* Au5Ag6In3 in #156: LDA density of states within about 0.4 eV of the Fermi level 0.271 states/eV per atom
* copper gallium diselenide (CuGaSe2) in #194, +3% (0001) biaxial strain: PBEsol volume 23.6 Å³ per atom; vs experiment: unstrained CuGaSe2 (I-42d): volume = 21.76 Å³/atom (293 K, diffraction)
* Cs3RbLi2In2Br12 in #160: rev-vdW-DF2 (remark: doubtful: it includes the strain energy of another functional's geometry) formation energy -1.63 eV per atom
* fluorite calcium fluoride, under biaxial strain of -3% in the (001) plane, other dimensions fixed: PBE+D3(BJ) energy relative to the unstrained cell 17.07 meV/atom, mean in-plane stress, positive in tension -7.031 GPa
* SrPSe3 in P21/c, -0.75% biaxial strain in the (001) plane: LAK computed band gap 2.76 eV
* Mo3Ru3Co in #160, -1.5% (0001) biaxial strain: PBEsol strain normal to the (0001) plane 0.931 %
* LaAlSi2O7 in #5: vdW-DF-cx (remark: doubtful) hole mass (harmonic mean over directions) 1.637 m_e
* spinel zinc gallate in #227, under uniaxial strain of +3.6% in the [111] direction, other dimensions fixed: PBEsol computed band gap 2.15 eV
* hexagonal sodium antimonide, keeping the Na3Bi lattice: PBEsol computed smallest direct gap 0.227 eV; vs experiment: Na3Sb (hexagonal, P63/mmc): band gap = 1.1 eV (n-type photocathode)
* PtMo3Te8 in #25: rVV10 volume 26.9 Å³ per atom
* In2GaAlP4 in P3m1, P3m1 order with 40% unlike pairs: PBE energy relative to the P3m1 order with 20% unlike pairs -1.082 meV/atom
* HfNb2Mo3N6 in #156, uniaxially strained by -3% along [1-100]: PBEsol density of states within about 0.4 eV of the Fermi level 0.363 states/eV per atom, energy relative to the unstrained cell 13.07 meV/atom, uniaxial stress, positive in tension -13.96 GPa
* ordered AlP0.75Sb0.25 in #8, keeping the Ga4P3Sb lattice: r2SCAN lowest optical phonon at the zone centre (negative if imaginary) 74.76 cm⁻¹
* Ni2PdIn3 in Cmmm: rSCAN density of states within about 0.2 eV of the Fermi level 0.475 states/eV per atom
* GaAl2PAs2 in #156: PBEsol formation energy -0.43 eV per atom
* CdHgZn2Se4 in P3m1, +1% biaxial strain in the (0001) plane: r2SCAN computed band gap 0.69 eV